Simulation summary

TaVW$_2$ (P2/m) was studied in optB86b-vdW (remark: doubtful: it includes the strain energy of another functional's geometry), where its formation energy equals -0.1 eV per atom. cubic GaP was studied in RPBE+D3, where its atomic volume equals 21 Å3/atom. As measured, it has a volume of 20.24 Å³/atom (diffraction). CoGeNiSi (Pmm2) ((010) plane strained biaxially by +2.4%) was studied in GGA-PBEsol, where its unit-cell edge length a equals 3.040 Å, its unit-cell edge length b equals 3.227 Å, its cell parameter along the c axis equals 4.868 Å, its density equals 7.592 g cm⁻³, its mean nearest-neighbor separation equals 2.372 Å and its distance from nickel to the closest atom in its first coordination shell equals 2.361 Å. ordered Sn$_{0.5}$Ge$_{0.25}$Si$_{0.25}$ (P3m1) was studied in PBE+SOC, where its formation energy equals 0.1 eV per atom. Ba$_2$O$_6$SnTi (P4/mmm) (under 8 GPa) was studied in GGA-PBEsol (remark: doubtful), where its hole effective mass m$_h$* harmonically averaged over directions equals 1.062 mₑ. AsGa (P6$_3$/mmc) was studied in rev-vdW-DF2 (remark: doubtful), where its near-Fermi-level density of states (DOS, window half-width ≈ 0.2 eV) equals 0.138 states/eV per atom. Within PBE+U, RbFeNb2O7 (Pmc21) is found to have a unit-cell edge length a of 11.07 Å, a unit-cell edge length b of 5.169 Å and a cell parameter along the c axis of 5.359 Å. GeOs (P2$_1$3) (same cell size and shape as OsSi) was studied in GGA-PBEsol, where its calculated band gap E$_g$ equals 0.4 eV.